First-principles data

Co₃Ni₅ (space group Cmmm) by DFT (r2SCAN) => ω_p,mid/ω_p,max (principal values) 0.98, α_sol (flat surface) 28 %, visible light transmittance of a film 10 nm thick 17 %, quasi-static Q_LSPR (−ε_1/ε_2) at 633 nm 0.43, reflectivity at 633 nm 66 %, difference in %R between polarizations (λ = 633 nm) 3 points
wurtzite SiC by r²SCAN+rVV10 => bulk modulus 230 GPa; vs measured: SiC (zinc-blende (B3, 3C), F-43m): bulk modulus = 221 GPa (powder, 300 K, in situ synchrotron XRD)
Gd2Mo4O15 (space group P-1) by r²SCAN+U, with HSE06's ε∞ => highest zone-centre phonon wavenumber with the longitudinal-optical (LO) correction 1026 cm⁻¹, largest principal refractive index 1.95
GdMg₂Cu (space group Cmcm) by r²SCAN, with independent particles => Im(ñ) of the film at 365 nm 2.25, thin-film refractive index (n) at λ = 365 nm 1.33